- CuFeCl4 in C2/c: r²SCAN+U density 3.31 g/cm3, formation energy with respect to competing phases 22 meV per atom
- Sr$_2$Co$_2$O$_5$ in Ima2, No. 46: r²SCAN+U+rVV10 density 5.32 g/cm3, formation energy with respect to competing phases 36 meV per atom, DOS at the Fermi level 0.31 per eV per atom
- TlInSe$_2$ in Cm, No. 8: rev-vdW-DF2 cell volume per atom 30.8 Å3/atom [observed: TlInSe2 (I4/mcm): volume = 27.77 Å³/atom (diffraction)]
- CaCuBi in P6$_3$/mmc, No. 194: r2SCAN meta-GGA energy span of the middle 80% of the occupied copper d-projected density of states 1.49 eV
- Na$_3$AgFe$_2$O$_6$ in C2/m, No. 12: r²SCAN+U density 4.80 g/cm3, formation energy with respect to competing phases 52 meV per atom
- Sr$_2$Ag$_3$Bi$_3$S$_8$ in R$\bar{3}$m, No. 166: r2SCAN meta-GGA net magnetic moment μ 0.00 Bohr magnetons per atom
- Na$_2$Co$_3$F$_{12}$ in P1, No. 1: r²SCAN+U density 3.54 g/cm3
- BiTeBr in Pnma, No. 62: r²SCAN+rVV10 cell volume per atom 33.5 Å3/atom
- Li$_2$CO$_3$ in Cmc2$_1$, No. 36: PBE0 calculated direct gap E$_g$^dir 8.31 eV, density 2.15 g/cm3, formation energy with respect to competing phases 29 meV per atom [observed: Li2CO3 (C2/c): optical gap = 7.5 eV (roughly, between 7.1 and 7.6 eV by the onset's assumed shape, at 295 K, by reflection electron energy loss spectroscopy); Li2CO3 (monoclinic, C2/c): density = 2.11 g/cm³]
- IrC$_2$O$_2$Cl$_3$ in C2/m, No. 12: r²SCAN+D4 formation energy per atom -0.81 eV atom⁻¹
- LiCuI$_2$ in P3m1, No. 156: r²SCAN+rVV10 calculated band gap E$_g$ 2.16 eV
- ordered ZrI$_{1.5}$Br$_{1.5}$ in P$\bar{6}$2m, No. 189: r²SCAN+D4 density 4.54 g/cm3, formation energy with respect to competing phases 7 meV per atom
- Sr7Hg3S10 in Pm: r2SCAN meta-GGA net magnetic moment μ 0.00 Bohr magnetons per atom
- NaOCN in R3m: r2SCAN meta-GGA formation energy per atom -1.05 eV atom⁻¹ [observed: formation enthalpy = -1.05 eV/atom (298.15 K, critically evaluated thermochemical data)]
- NbS$_2$I$_2$ in C2/m, No. 12: HSEsol net magnetic moment μ 0.00 Bohr magnetons per atom
- La$_2$NiO$_3$(OH)F in Ama2, No. 40: r²SCAN+U maximum magnetic moment on an individual atom 1.66 μ_B, J$_s$ 0.00 T, ferromagnetic stabilization energy relative to the lowest competing magnetic order -76 meV per magnetic atom
- cubic PbTiO$_3$ in Pm$\bar{3}$m, No. 221: r2SCAN meta-GGA cell volume per atom 12.2 Å3/atom [observed: PbTiO3 (P4mm): volume = 12.63 Å³/atom (diffraction)]
- FeCrF$_6$ in Fm$\bar{3}$m, No. 225: r²SCAN+U calculated direct gap E$_g$^dir 2.48 eV
- Li$_7$Mn$_2$AgBi$_4$ in Cm, No. 8: r²SCAN+rVV10 cell volume per atom 20.5 Å3/atom
- GdBi$_2$I$_4$Br in P2$_1$/m, No. 11: r²SCAN+rVV10 (remark: the magnetic order is undecided) net magnetic moment μ 0.88 Bohr magnetons per atom
- U3AsP3 in Cc: r2SCAN meta-GGA formation energy per atom -1.18 eV atom⁻¹
- ZnFe$_3$O$_2$(PO$_4$)$_2$ in C2, No. 5: r²SCAN+U formation energy per atom -2.08 eV atom⁻¹
- NaSbS2 in Cc: r²SCAN+rVV10 formation energy per atom -0.79 eV atom⁻¹
- VCr$_2$ReB$_4$ in Imm2, No. 44: GGA-PBE shear modulus of elasticity 213 GPa, E 521 GPa
- Sr3PbI4F4 in P4mm: DD-RSH-CAM with spin-orbit coupling calculated band gap E$_g$ 3.70 eV
- Ba$_2$La$_3$Cu$_4$O$_{10}$ in I4mm, No. 107: r2SCAN meta-GGA formation energy per atom -2.37 eV atom⁻¹
- NbI$_3$Br$_2$ in P$\bar{1}$, No. 2: r²SCAN+D4 net magnetic moment μ 0.00 Bohr magnetons per atom
- KCaZr$_2$F$_{11}$ in P$\bar{1}$, No. 2: r2SCAN meta-GGA formation energy per atom -3.98 eV atom⁻¹
- LaOsB in P4/nmm, No. 129: GGA-PBE formation energy per atom -0.25 eV atom⁻¹
- YbScAs$_2$ in R$\bar{3}$m, No. 166: r2SCAN meta-GGA formation energy per atom -1.51 eV atom⁻¹
- Cs3SF in Pnma: GGA-PBE density 3.94 g/cm3, formation energy with respect to competing phases 17 meV per atom, atomization energy per atom 2.92 eV atom⁻¹
- Cs$_2$Pt$_3$Se$_4$ in Fmmm, No. 69: HSE06 hybrid DFT calculated band gap E$_g$ 2.22 eV